Calculated properties

cubic rubidium borohydride [F-43m, cubic] / PBE0 / bulk modulus B 13 GPa; vs measured: RbBH4 (Fm-3m): bulk modulus 14.5 GPa
monoclinic dithallium tritelluride [Cc, monoclinic] / B3LYP (remark: it relaxed far from the starting structure) / formation energy per atom -0.24 eV/atom; vs measured: Tl2Te3 (C2/c): formation enthalpy -90.2 kJ/mol (at 298 K, by electromotive force measurements)
zinc-blende manganese sulfide / B3LYP / theoretical minimum direct band gap 3.75 eV
alpha-cobalt(II) iodide / r2SCAN / crystal cohesive energy 2.66 eV/atom; vs measured: cohesive energy 2.52 eV per atom (heats of formation)
LaNi12B6 [Cmc21] / PBE+D3 / cell parameter a 9.521 Å / b lattice parameter 7.340 Å / lattice parameter c 10.969 Å; vs measured: a = 9.598, b = 7.414, c = 11.075 Å (diffraction, on the paper's own axes)
orthorhombic lanthanum sulfide [Pnma, orthorhombic] / revPBE+D3 / P-wave velocity 4.94 km s⁻¹ / shear wave velocity 2.71 km s⁻¹ / T_D 311 K; vs measured: Debye temperature 317 K (α)
cubic CsPbCl3 [Pm-3m] / rev-vdW-DF2 / theoretical electronic band gap 2.05 eV
hexagonal YGa2 [P6/mmm, hexagonal] / revPBE / formation energy per atom -0.65 eV/atom; vs measured: formation enthalpy -204.3 kJ/mol (powder, high-temperature direct synthesis calorimetry)
cubic cobalt triantimonide [Im-3, cubic] / PBEsol / bulk modulus B 97 GPa; vs measured: bulk modulus 84 GPa (skutterudite)
A15 Nb3Pb [Pm-3n] / r2SCAN+D3 / cell parameter a 5.322 Å; vs measured: a = 5.27 Å (Cr3Si type)
hydrophilite (calcium chloride) / rVV10 / cell parameter a 6.161 Å / b lattice parameter 6.482 Å / lattice parameter c 4.135 Å; vs measured: a = 6.261, b = 6.429, c = 4.167 Å (298 K, X-ray powder diffraction, on the paper's own axes)
rutile CrO2 [P42/mnm] / r2SCAN+D3 / average volume per atom 9.3 Å³/atom; vs measured: volume 9.50 Å³/atom (diffraction)
orthorhombic Fe7C3 [Pnma, orthorhombic] / r2SCAN+D4 / average volume per atom 9.1 Å³/atom; vs measured: volume 9.31 Å³/atom (diffraction)
monoclinic iodine monochloride [P2_1/c, monoclinic] / PBE (remark: it relaxed far from the starting structure) / cell parameter a 12.322 Å / b lattice parameter 5.791 Å / lattice parameter c 11.910 Å / β angle 110.43 °
Ba3ThSe7 [Imm2] / HSE06+D3 / average volume per atom 30.1 Å³/atom
rubidium-intercalated graphite (RbC8) / AM05 / cell parameter a 4.962 Å / b lattice parameter 8.595 Å / lattice parameter c 22.424 Å; vs measured: a = 4.926, b = 8.532, c = 22.471 Å (X-ray diffraction, on the paper's own axes)
xenotime YPO4 [I41/amd] / r2SCAN (remark: without LO-TO splitting) / top zone-centre optical mode 1057 cm⁻¹; vs measured: highest zone-centre phonon 1058 cm⁻¹ (Raman)
MnB4 [P21/c] / BLYP / isotropic shear modulus 220 GPa / polycrystalline Young's modulus E 507 GPa / Poisson coefficient ν in the isotropic approximation 0.151 / elastic stiffness constant C11 468 GPa / elastic stiffness constant C12 73.2 GPa / elastic stiffness constant C13 77.3 GPa
delta-cesium tin iodide / r2SCAN+rVV10 / cell parameter a 10.393 Å / b lattice parameter 4.711 Å / lattice parameter c 17.707 Å; vs measured: a = 10.35, b = 4.763, c = 17.684 Å (300 K, diffraction, on the paper's own axes)
cesium silver bismuth bromide double perovskite / BEEF-vdW (remark: without LO-TO splitting) / top zone-centre optical mode 157 cm⁻¹; vs measured: highest zone-centre phonon 175 cm⁻¹ (single crystal, Raman spectroscopy at 532 nm)
monoclinic Li2In2GeSe6 [Cc, monoclinic], structure relaxed with r2SCAN+rVV10 / DD-r2SCANH with spin-orbit coupling / theoretical electronic band gap 2.52 eV; vs measured: band gap 2.3 eV (powder)
alpha-copper(I) azide / HSEsol / formation energy per atom 0.57 eV/atom; vs measured: formation enthalpy 280.3 kJ/mol, or 0.7263 eV/atom (298.15 K)
SrFe2As2 [I4/mmm] / AM05 / formation energy per atom -0.56 eV/atom
fluorite-type mercuric fluoride / r2SCAN / cell parameter a 5.552 Å; vs measured: a = 5.54 Å (fluorite type)